Simulation summary

Calculations on SrTi2O5 (strontium titanium oxide) in Cmcm, #63 with r2SCAN yield a calculated minimum vertical gap between the valence and conduction bands of 2.77 eV.
Calculations on In3AsS3 in R3m with HSE06 yield a calculated bandgap of 1.7 eV.
Calculations on SrCl2·6H2O(01-11) surface in P321, #150 (another cut) with r2SCAN+rVV10 yield a γ_surf of 0.3 J m-2.
With r2SCAN, we obtain for K3Ag9Sb4S12 in I-4, #82 a total magnetic moment per atom of 0.0 μB per atom.
Calculations on RbSeO2F in P21/m, #11 with r2SCAN+rVV10 yield a volume of 19 Å³ per atom.
With a learned potential, at 300 K with vibrations, on a structure that the potential relaxed and DFT didn't, we obtain for La3Te4 (lanthanum telluride) in I-43d, #220 a MLIP atomic volume at 300 K with phonon contributions of 31.83 Å³ per atom. Measurements on it find a volume of 31.88 Å³/atom (diffraction).
Calculations on Hf3Ni3Sb4 in I-43d with PBEsol yield an elastic shear modulus of 75 GPa and a modulus of elasticity in tension of 191 GPa.
Calculations on MnIrBr6 in R-3 with r2SCAN yield a volume of 26 Å³ per atom.
Calculations on As3Se2 in R-3m, #166 with r2SCAN+D4 yield a volume of 23 Å³ per atom.
Calculations on Ag2CdGeSe4(210) surface in Pna21, #33 with r2SCAN yield a γ_surf of 0.2 J m-2.
With perturbation theory (r2SCAN), we obtain for Cd2ZnTe2S in Cmc21 an electronic contribution to the dielectric constant as entered in AMSET of 6.9.
With r2SCAN, we obtain for Pr2SiO4(CN2) in P-1, #2 (remark: 4f levels left out) a calculated bandgap of 4.3 eV.
With r2SCAN, we obtain for LaAsTe in Pnma, #62 a density ρ of 6.54 g/cc, a formation energy with respect to competing phases of -45 meV per atom and a cohesive energy Ec of 4.53 eV atom⁻¹.
With r2SCAN, we obtain for In2TeS4 in I4/m, #87 a volume of 27 Å³ per atom.
Calculations on GaGe2Sb(001) surface in I-42d, #122 with r2SCAN+rVV10 yield a γ_surf of 0.8 J m-2.
Calculations on the (100) surface of ZnMo8O10 (zinc molybdenum oxide) in I41md, #109 with r2SCAN yield a γ_surf of 1.9 J m-2.
With Boltzmann equation in the hybrid HSE06, with P's mass set to 74.9, we obtain for GaAlAsP in R3m, #160 (temperature: 300, grain: 20, mass of: P, mass: 74.9) a κl,avg (grain size 20 nm, T = 300 K, BTE/HSE06, mass of one species changed) of 7.32 W/(m K).
Calculations on ScInS3 (scandium indium sulfide) in Cmc21, #36 with DD-r2SCANH with spin-orbit coupling yield a calculated bandgap of 3.2 eV.
Calculations on ScCuGe (scandium copper germanide) in P-62m, #189 with r2SCAN yield an elastic shear modulus of 76 GPa and a modulus of elasticity in tension of 186 GPa.
With Boltzmann equation in r2SCAN, with Zn's mass set to 24.3, we obtain for Mg2ZnS3 in Cc (temperature: 300, mass of: Zn, mass: 24.3) a κl,avg (300 K, BTE, r2SCAN, mass of one element modified) of 28.35 W/(m K), a maximum directional κL at 300 K from the r2SCAN phonon Boltzmann transport equation with one element's mass modified of 29.89 W/(m K), a r2SCAN BTE phonon thermal conductivity κph in the direction of poorest heat conduction at 300 K, with one element assigned a different mass of 26.94 W/(m K), a lattice thermal conductivity anisotropy κ_max/κ_min at 300 K with one element's mass changed (BTE, r2SCAN) of 1.11, an orientationally averaged lattice thermal conductivity κl at 300 K with monoisotopic elements and mass substitution on one species (Peierls–Boltzmann equation, r2SCAN) of 29.62 W/(m K) and a mean phonon Γ/ω at 300 K (r2SCAN BTE, atomic mass of one species altered) of 0.66 %.
With r2SCAN, we obtain for NaYIrO4 (sodium yttrium iridium oxide) in P21/c, #14 (remark: the magnetic order is undecided) a total magnetic moment per atom of 0.1 μB per atom.
Calculations on pyrite-type PdN2(100) surface with r2SCAN yield a γ_surf of 0.5 J m-2.
Calculations on intermetallic Sr3In4Pb in Cmcm, #63 with r2SCAN yield a volume of 32 Å³ per atom.
With HSE06, we obtain for SrLu2O4 (strontium lutetium oxide) in Cmcm, #63 (temperature: 300) a BTE-predicted c-direction phonon thermal conductivity κph at 300 K in HSE06 of 5.91 W/(m K).
With r2SCAN, we obtain for Ca4In2N (calcium indium nitride) in I41/amd, #141 an rms electron velocity at the Fermi level of 4.51 10⁵ m/s, a ħω_p,a of 2.95 eV, a plasma energy along the b direction of 2.95 eV and a plasma energy along the c direction of 1.44 eV.
Calculations on intermetallic Lu3Ni6Al2 in Im-3m, #229 with r2SCAN yield a bulk resistivity at room temperature of 42 μΩ cm.
Calculations on Cd2Pt3O8 in C2/m with r2SCAN+U yield a lattice thermal conductivity along the a axis at 300 K from the Boltzmann transport equation with r2SCAN+U of 9.27 W/(m K), a lattice thermal conductivity along the b axis at 300 K (BTE, r2SCAN+U) of 17.19 W/(m K), a phonon thermal conductivity in the c direction at 300 K from the BTE with r2SCAN+U force constants of 17.45 W/(m K), a r2SCAN+U Boltzmann-transport lattice thermal conductivity κl along the highest-κ direction at 300 K of 17.51 W/(m K), a MFP above which phonons contribute half of κL at 300 K from the Boltzmann transport equation with r²SCAN+U of 86.3 nm and an average κL at 300 K without isotope scattering (r2SCAN+U, phonon BTE) of 14.36 W/(m K).
With r2SCAN, we obtain for KZn4Sb3O12(11-20) surface in R3, #146 a γ_surf of 1.2 J m-2.
With r2SCAN, we obtain for GdTaB4 in P6/mmm a heat of formation of -0.7 eV atom⁻¹.
With r2SCAN, we obtain for the (10-17) surface of Fe2Co2Ge (iron cobalt germanide) in R-3m, #166 a γ_surf of 2.2 J m-2.
Calculations on MnHfI6 (manganese hafnium iodide) in P-31c, #163 (temperature: 300) with Boltzmann equation in r2SCAN+rVV10 yield a r2SCAN BTE mode-averaged phonon linewidth normalized by frequency at 300 K of 4.34 % and a Wigner coherence term as a fraction of the total lattice thermal conductivity at 300 K (r2SCAN, Boltzmann transport) of 12.96 %.
Calculations on LiCaNi2Ge2 (lithium calcium nickel germanide) in Pmn21, #31 with r2SCAN yield a r2SCAN resistivity of a square wire of width 8 nm at 300 K of 32.0 μΩ cm.